{"compound": "gallium(III) phosphide", "method": "DFT-PBEsol", "remark": "without LO-TO splitting", "highest phonon wavenumber at q = 0 (without LO–TO splitting) [cm^-1]": 365, "expt.": "highest zone-centre phonon = 367.3 cm⁻¹ (zinc blende, 300 K, Raman scattering)"}
{"compound": "ordered Ga₀.₅Al₀.₅N", "space_group": "#160", "method": "DFT-PBE", "remark": "without LO-TO splitting", "highest phonon wavenumber at q = 0 (without LO–TO splitting) [cm^-1]": 691}
{"compound": "tantala", "space_group": "#65", "system": "under biaxial strain of +0.75% in the (001) plane", "method": "DFT-PBE", "remark": "without LO-TO splitting", "highest phonon wavenumber at q = 0 (without LO–TO splitting) [cm^-1]": 802}
{"compound": "cubic SZO", "space_group": "#221", "method": "DFT-PBEsol", "remark": "without LO-TO splitting", "highest phonon wavenumber at q = 0 (without LO–TO splitting) [cm^-1]": 570}
{"compound": "AuLi₂AsTe₄", "space_group": "#111", "method": "DFT-PBEsol", "remark": "without LO-TO splitting", "highest phonon wavenumber at q = 0 (without LO–TO splitting) [cm^-1]": 362}
{"compound": "ordered AlP₀.₄As₀.₆", "space_group": "#160", "system": "under biaxial strain of +0.5% in the (0001) plane", "method": "DFT-PBE", "remark": "without LO-TO splitting", "highest phonon wavenumber at q = 0 (without LO–TO splitting) [cm^-1]": 439}
{"compound": "ordered Mg₀.₂Zn₀.₈S", "space_group": "#160", "system": "+3% biaxial strain in (0001), no Poisson relaxation", "method": "DFT-PBE", "remark": "without LO-TO splitting", "highest phonon wavenumber at q = 0 (without LO–TO splitting) [cm^-1]": 357}
{"compound": "YGaO3", "space_group": "R3c", "method": "MACE-MPA-0 (machine-learned potential)", "remark": "without LO-TO splitting", "highest phonon wavenumber at q = 0 (without LO–TO splitting) [cm^-1]": 642}